First-principles data

With DFT-LDA, we obtain for ordered InSe<sub>0.5</sub>S<sub>0.5</sub> [P3m1, no. 156] a calculated direct band gap of 0.259 eV.
Calculations on Fe<sub>2</sub>PtPd<sub>2</sub>Ni<sub>3</sub> [Pmm2, no. 25] with PET-OMat-S (machine-learned potential) (remark: without LO-TO splitting) yield a highest-frequency Γ mode without LO–TO splitting of 250 cm⁻¹.
Calculations on fcc Pt (-1% biaxial strain in the (001) plane) with PET-OMAD-S (machine-learned potential) yield an energy relative to the unstrained structure of 1.296 meV per atom and a ⟨σ<sub>∥</sub>⟩ (tension positive) of -1.522 GPa.
Calculations on Pt<sub>2</sub>AgNiSi<sub>4</sub> [Pm, no. 6] with DFT-LDA (remark: doubtful: it includes the strain energy of another functional's geometry) yield a ΔE<sub>f</sub> of -0.39 eV/atom.
Calculations on BaLiTeF [P4/nmm, no. 129] (-2.4% biaxial strain in the (110) plane, other dimensions held) with GGA-PBEsol yield an energy relative to the unstrained structure of 8.119 meV per atom and a ⟨σ<sub>∥</sub>⟩ (tension positive) of -2.351 GPa.
Calculations on a free-standing 2D crystal of Mn<sub>2</sub>GeO<sub>2</sub> with GGA-PBEsol yield an average DOS within approximately ±0.2 eV of the Fermi level of 0.495 states/eV per atom, a near-E<sub>F</sub> spin polarization of 27.87 % and a max. atomic spin moment m<sub>s</sub> of 2.731 Bohr magnetons.
With r2SCAN meta-GGA, we obtain for ZrFe<sub>6</sub>Si<sub>6</sub> [Cmmm, no. 65] (+0.75% uniaxial strain along [1-100]) a magnetization M of 0.00 Bohr magnetons per atom.
Calculations on ordered NaTa<sub>0.5</sub>Nb<sub>0.5</sub>O<sub>3</sub> [R3, no. 146] (+2% biaxial strain in the (0001) plane) with GGA-PBEsol yield a volume of 12.2 Å3/atom.
Calculations on Bi2Te3 [R-3m] with HSE06@PBE yield a calculated energy band gap of 0.54 eV. In experiments on it, the band gap is 0.13 eV (trigonal).
With r2SCAN meta-GGA, we obtain for ZrMo3N4 [P-3m1] (+1.12% shear strain between [1-100] and [0001]) an average DOS within approximately ±0.2 eV of the Fermi level of 0.372 states/eV per atom, an energy relative to the unstrained structure of 1.036 meV per atom and a τ of 2.814 GPa.
With rev-vdW-DF2, we obtain for AlB<sub>2</sub>N<sub>3</sub> [Cm, no. 8] (+1.2% shear strain between [010] and [100]) a nearest-neighbor distance averaged over all atoms of 1.543 Å, a shortest B nearest-neighbour distance of 1.480 Å and a distance from boron to the furthest atom in its first coordination sphere of 1.491 Å.
Calculations on LaYAl<sub>2</sub>O<sub>6</sub> [Imm2, no. 44] with r2SCAN+D3(BJ) (remark: doubtful) yield a hole eff. mass (directional harmonic avg.) of 1.067 m_0.
Calculations on double perovskite MoFeBa2O6 (at 4.5 GPa) with GGA-PBE yield a cell length a of 8.049 Å, a ρ<sub>calc</sub> of 6.655 g/cm3, a nearest-neighbor distance averaged over all atoms of 2.141 Å, a shortest O nearest-neighbour distance of 1.950 Å, a distance from oxygen to the furthest atom in its first coordination sphere of 2.075 Å and a relative change in volume ΔV/V<sub>0</sub> of -3.004 %. Measurements on MoFeBa2O6 (double perovskite, Fm-3m) at ambient pressure find a = 8.06 Å.
Calculations on ZrS3 [P21/m] (+2% biaxial strain in the (001) plane, other dimensions held) with r2SCAN+D3(BJ) yield a nearest-neighbor distance averaged over all atoms of 2.341 Å, a shortest S nearest-neighbour distance of 2.066 Å and a distance from sulfur to the furthest atom in its first coordination sphere of 2.766 Å.
Calculations on MgO [Pm-3n, no. 223] with PW91 yield a volume of 15.2 Å3/atom. In experiments on MgO (Fm-3m), the volume is 9.35 Å³/atom (300 K, diffraction).
With DFT-LDA, we obtain for W2S3Se [P3m1] a ΔE<sub>f</sub> of -1.02 eV/atom.
Calculations on Pt<sub>3</sub>NiGe<sub>2</sub>Si<sub>2</sub> [Pm, no. 6] (-2.4% biaxial strain in the (001) plane) with PET-OMat-S (machine-learned potential) yield an energy relative to the unstrained structure of 12.90 meV per atom and a ⟨σ<sub>∥</sub>⟩ (tension positive) of -5.651 GPa.
Calculations on Lu<sub>5</sub>Fe<sub>19</sub>C<sub>6</sub> [P6/mmm, no. 191] with GGA-PBE yield a magnetization M of 0.91 Bohr magnetons per atom.
With GGA-PBEsol, we obtain for Sn<sub>5</sub>Si<sub>6</sub> [C2/c, no. 15] (at 2 GPa) a cell length a of 8.962 Å, a b-axis lattice constant of 8.624 Å, a lattice parameter c of 11.93 Å, a ρ<sub>calc</sub> of 5.551 g/cm3, a nearest-neighbor distance averaged over all atoms of 2.569 Å and a shortest Sn nearest-neighbour distance of 2.718 Å.
Calculations on CoPdNi<sub>2</sub> [C2/m, no. 12] (-1% uniaxial strain along [100]) with GGA-PBEsol yield a volume of 11.5 Å3/atom.
Calculations on ordered WS<sub>1.5</sub>Te<sub>0.5</sub> [P3m1, no. 156] (-0.5% uniaxial strain along [1-100]) with PBE0@PBE yield a calculated direct band gap of 2.336 eV.
With MACE-MPA-0 (machine-learned potential), we obtain for Ba<sub>2</sub>ZnN<sub>2</sub> [I4/mmm, no. 139] (-1% biaxial strain in the (100) plane) a volume of 22.6 Å3/atom. In the lab, unstrained Ba2ZnN2 (I4/mmm) shows a volume of 22.51 Å³/atom (diffraction).
Calculations on tetra-auricupride (AuCu) (-2% biaxial strain in the (001) plane) with GGA-PBE yield a lowest optical phonon frequency at Γ (imaginary shown as negative) of 135.8 cm⁻¹.
Calculations on Sn4S5Te3 [Cm] with PET-OMat-S (machine-learned potential) yield a Hill-averaged shear modulus G<sub>H</sub> of 18.01 GPa, a Young's modulus (Voigt–Reuss–Hill average) of 45.64 GPa, a Poisson's ratio from the Hill-averaged bulk and shear moduli of 0.267, a longitudinal wave velocity of the polycrystalline aggregate of 3.353 km s⁻¹, a transverse acoustic velocity v<sub>T</sub> in polycrystalline form of 1.891 km s⁻¹ and a Debye temperature derived from elastic moduli of 206.3 K.
With HSE06@PBE, we obtain for Zr<sub>2</sub>O<sub>3</sub>S [Pmm2, no. 25] (+2% biaxial strain in the (001) plane) a calculated energy band gap of 3.23 eV.
With GFN1-xTB (tight binding), we obtain for ordered InP<sub>0.2</sub>As<sub>0.8</sub> [I-4, no. 82] (-2% uniaxial strain along [100]) an energy relative to the unstrained structure of 1.078 meV per atom and a uniaxial stress σ (positive in tension) of -0.626 GPa.
With GGA-PBEsol, we obtain for Ru<sub>2</sub>Ag<sub>2</sub>AlAs [P4mm, no. 99] a volume of 16.2 Å3/atom.
With GGA-PBE, we obtain for ordered AlP<sub>0.25</sub>As<sub>0.75</sub> [I-42m, no. 121] a m<sub>e</sub>* of 0.31 m_0.
Calculations on a free-standing 2D crystal of CuCrO<sub>4</sub> with WC (remark: doubtful) yield a magnetization M of 0.04 Bohr magnetons per atom.
With GGA-PBE, we obtain for a free-standing 2D crystal of GaGe<sub>2</sub>SbS<sub>5</sub> (on the lattice of ScGe2SbS5) a nearest-neighbor distance averaged over all atoms of 2.630 Å, a vertical distance between the top and bottom atoms of 12.25 Å and a mean Ga-site bond distance (CN = 6) of 2.619 Å.
Calculations on Nb<sub>2</sub>O<sub>5</sub> [Pmmn, no. 59] with r2SCAN+rVV10 yield an E − E(Cmmm) of -17.60 meV per atom.
Calculations on CuAsBr<sub>4</sub> [C2/m, no. 12] with HSE06+D3(BJ) yield a calculated energy band gap of 1.45 eV.